Calculated properties

Crystal	Space group	System	Theory	Remark	Result	experiment
HfSi5N8	I-4	(001) in-plane biaxial strain of +3%, no out-of-plane cell relaxation	G0W0+BSE	-	RI at 589 nm (incl. excitons) 2.300	-
CaPb2Te3	Immm	+1% [010] uniaxial strain, lateral dimensions fixed	BLYP	-	theoretical band-gap energy 1.2 eV	-
CaNiF6	R-3	+3.6% biaxial strain in the (11-20) plane	M06-2X	-	theoretical direct band gap 8.315 eV; median photon energy hν for optical transitions 11.68 eV	-
Hf3Zr2N4	C2/m	(001) in-plane biaxial strain of +2.4%	MACE-MPA-0 (machine-learned potential)	-	average volume per atom 14 A^3/atom	-
NaBaVF6	P312	-	DFT (PBEsol)	-	lowest zone-center optical phonon frequency (negative if imaginary) 39.34 cm^-1	-
Ta3Cu5	P4/mmm	(001) in-plane biaxial strain of +0.8%	optB88-vdW	-	electronic density of states near the Fermi level (within about 0.2 eV) 0.846 states/eV per atom	-
Cd5Cu	Cmmm	P = 4 GPa	r2SCAN meta-GGA	-	theoretical band-gap energy 0.0 eV	-
Hf2AlC	P63/mmc	on the lattice of Ta2AlC	N12	-	theoretical band-gap energy 0.0 eV	-
BF2	P21/c	-	HSE06+BSE	-	Eb^exc of the direct-exciton ground state 3.587 eV; lowest dipole-allowed exciton energy 3.256 eV; RI at 589 nm (incl. excitons) 1.481	-
Ni2Cu	P-3m1	-	DFT (PBEsol)	-	average volume per atom 11 A^3/atom	-
C48H20Cl4	P-1	P = 2 GPa	rVV10	without LO-TO splitting	highest phonon wavenumber at q = 0 (without LO–TO splitting) 3222 cm^-1	-
Tb2O3	P-3m1	-	PBEsol+SOC	-	electronic density of states near the Fermi level (within about 0.2 eV) 2.619 states/eV per atom; highest spin magnetic moment among all atomic sites 5.750 μB; maximum on-site orbital magnetic moment (absolute value) 1.614 μB	-
Hf2ZrSe4Te2	C2/m	-	r2SCAN+D3(BJ)	-	mean distance between the zirconium site and the 6 closest atoms 2.693 angstrom	-
Sc4SbS3	I4/mmm	-	MACE-MPA-0 (machine-learned potential)	-	average volume per atom 20 A^3/atom	-
RbGdTe2	R-3m	constrained to the RbCeTe2 lattice	M05-2X	-	theoretical band-gap energy 4.2 eV	-
Sr2Ni4Mg3Zn3	P2/m	-	HISS	doubtful: it includes the strain energy of another functional's geometry	energy relative to the ordered Cmmm structure -12.71 meV/atom	-
Pb2LiCuS2F2	P-4m2	-	rSCAN	doubtful	hole conductivity effective mass (directional harmonic mean) 1.385 m₀	-
TaW3S8	P-6m2	-	GFN1-xTB (tight binding)	doubtful: it relaxed to a cell whose proportions differ from the given one's by over 8%	lowest zone-center optical phonon frequency (negative if imaginary) 11.00 cm^-1	-
sulfur(IV) oxide	Fm-3m	-	r2SCAN+D3(BJ)	-	average volume per atom 10 A^3/atom	SO2 (Aea2): volume = 18.45 Å³/atom (143 K, diffraction)
Pd3Si4	C2/m	(100) in-plane biaxial strain of +1%	PBEsol+DMFT	-	largest long-lived d-shell local moment in the paramagnetic state 0.017 μB; highest instantaneous on-site magnetic moment of the d electrons 0.765 μB; quasiparticle mass enhancement 1/Z 1.007	-
CdCu4S5	I-4	-	DFT-LDA	doubtful: it includes the strain energy of another functional's geometry	ΔHf -0.3 eV/atom	-
AgCNS	C2/c	+3% uniaxial strain parallel to [100]	r2SCAN meta-GGA	-	lattice parameter a 8.918 angstrom; lattice parameter b 8.011 angstrom; unit cell dimension c 8.058 angstrom; density 3.844 g cm⁻³; average nearest-neighbor distance 1.526 angstrom; shortest center-to-vertex distance in the S coordination polyhedron 1.639 angstrom	AgCNS (C2/c): a = 8.774, b = 7.972, c = 8.182 Å (X-ray diffraction, on the paper's own axes); unstrained AgCNS (C2/c): density = 4 g/cm³
C8H6I4	P-1	-	PBE0	-	theoretical direct band gap 4.155 eV	-
YbMn2Ga2	I4/mmm	-	r2SCAN meta-GGA	not the ground state; doubtful	average volume per atom 19 A^3/atom	-